Computed values

1. Ta2NbSi6 (space group C222, no. 21), at a pressure of 5 GPa: DFT (PBE) volume 14.3 Å³/atom
2. simple cubic Ge: revPBE volume 20.3 Å³/atom; vs lab value: Ge (Fd-3m): volume 22.63 Å³/atom (298 K, diffraction)
3. Pb3CdS4 (space group Pmmm, no. 47): revPBE (remark: doubtful: the gap is so narrow that the bands may be inverted) hole mass (harmonic mean over directions) 0.138 m_e
4. FeCo (space group R-3m), on the lattice of FePd: DFT (PBEsol) net magnetic moment 2.27 μB/atom; vs lab value: unstrained FeCo (ordered CsCl type, Pm-3m): saturation moment per atom 2.5 μB (298 K, atomically ordered, approximate value)
5. B1 RbI: RPBE computed smallest direct gap 3.936 eV; vs lab value: band gap 6.1 eV (rocksalt)
6. hcp Ni (space group P63/mmc, no. 194): r2SCAN meta-GGA density of states within about 0.2 eV of the Fermi level 1.493 states/eV per atom, spin polarisation near the Fermi level -80.97 %, largest spin moment on one atom 0.721 μB; vs lab value: Ni (fcc, Fm-3m): ordered moment 0.6 μB (for Ni, 0 K, neutron diffraction)
7. Pd (space group Cmcm): EAM (force field) volume 15.2 Å³/atom; vs lab value: Pd (Fm-3m): volume 14.71 Å³/atom (diffraction)
8. rock-salt NaF (space group Fm-3m): DFT-LDA volume 11.6 Å³/atom; vs lab value: volume 12.44 Å³/atom (303 K, diffraction)